First-principles data

According to r2SCAN+D4, YbOCl (R-3m) (P = 2 GPa) (remark: 4f levels left out) has a calculated band gap of 5.02 eV.

At the HISS level, Y2Zr2Ir4AlGa (C222) shows a calculated band gap of 0.00 eV.

At the r2SCAN0 level, CdPb3SeTe3 (R3m) shows a calculated band gap of 1.59 eV.

At the HSE06 level, Cu2ZnI4 (I-42m) shows a calculated band gap of 3.07 eV. Experiment gives Cu2ZnI4 (I-42m) a band gap of 3.1 eV (film, optical absorption).